Computed values

When the (11-20) surface of HgZnTe2 (space group P3m1) (6.8 Å film) is calculated with GGA-PBE, the surface energy γ is 0.12 J m-2.

We ran GGA-PBEsol on GaInZnTe₄ (space group No. 82) and found that its hole effective mass (harmonic mean over directions) is 0.175 mₑ, its G_Hill is 18.67 GPa, its aggregate Young's modulus Y (VRH) is 47.04 GPa, its C11 is 50.68 GPa, its C12 is 29.43 GPa and its C13 is 22.32 GPa.

We ran r²SCAN on a (11-20)-oriented surface of AlInPSb (space group No. 160) (film 10.7 angstroms in thickness) and found that its average nearest-neighbor distance is 2.469 Å, its film thickness t from the outermost nuclear positions is 9.290 Å and its separation of the closest pair of atoms is 2.302 Å.

When iron incorporated on the gallium sublattice in AlGa₂As₃ (space group No. 44) (sublattice concentration 1/10) is calculated with MACE-MPA-0 (machine-learned potential), the substitution energy E_sub is 1.58 eV.

When a (11-20)-oriented surface of AgAu (space group No. 187) (film 7.3 angstroms in thickness) is calculated with PBEsol+D3(BJ) (remark: doubtful: it includes the strain energy of another functional's geometry), the surface energy γ is 1.88 J m-2.

We ran HSE on a (11-20)-oriented surface of ZnBe₃S₂Se₂ (space group No. 160) (film 9.0 angstroms in thickness) and found that its ionization energy is 6.37 eV.

When a neutral tin vacancy in SnSi₂O₆ (space group No. 15) (36-atom supercell, referenced to the pure elements) is calculated with GGA-PBE (remark: doubtful: it includes the strain energy of another functional's geometry), the formation energy E_f is 11.54 eV.

In the lab, LiGe2N3 (Cmc21) shows a band gap of 4.16 eV. We ran HSE06@PBE on LiGe₂N₃ (space group No. 36) and found that its calculated largest energy gap near the Fermi level is 4.361 eV and its calculated E_gap (HOMO-LUMO) is 4.361 eV.

When a (100)-oriented surface of AlIn₂NSb₂ (space group No. 119) (film 8.2 angstroms in thickness) is calculated with GGA-PBE (remark: doubtful: it includes the strain energy of another functional's geometry), the surface energy γ is 0.28 J m-2.

We ran LDA on nitrogen incorporated on the oxygen sublattice in alpha-quartz SiO₂ (space group No. 154) (doped with 16.7% nitrogen) and found that its total spin moment per cell is 1 μB and its maximum atom-resolved spin moment is 0.504 μB.

We ran r²SCAN on Ge₂Si (space group No. 119) and found that its a-axis length is 3.952 Å and its c is 16.74 Å.

When a neutral arsenic antisite on the antimony site in Al₄PAs₂Sb (space group No. 111) (64 atoms/cell) is calculated with r²SCAN, the average outward breathing displacement of the defect's nearest neighbours is -0.139 Å and the maximum atomic displacement in the host lattice is 0.139 Å.

When PtCoRu₂Si₈ (space group No. 10) is calculated with LDA, the E_f is -0.45 eV atom⁻¹.

We ran MACE-MPA-0 (machine-learned potential) on a neutral oxygen vacancy in ZnMgO₂ (space group No. 115) (32-atom supercell, referenced to the pure elements) and found that its formation energy E_f is 5.32 eV.

We ran PET-OMAD-S (machine-learned potential) on a (110)-oriented surface of WGeSi (space group No. 107) (film 4.6 angstroms in thickness) and found that its surface energy γ is 1.94 J m-2.

We ran RPBE on Co substituting for Ni in ZrNi2 (space group Fd-3m) (1 in 16) and found that its density of states N(E) averaged over approximately EF ± 0.4 eV is 1.013 states/eV per atom.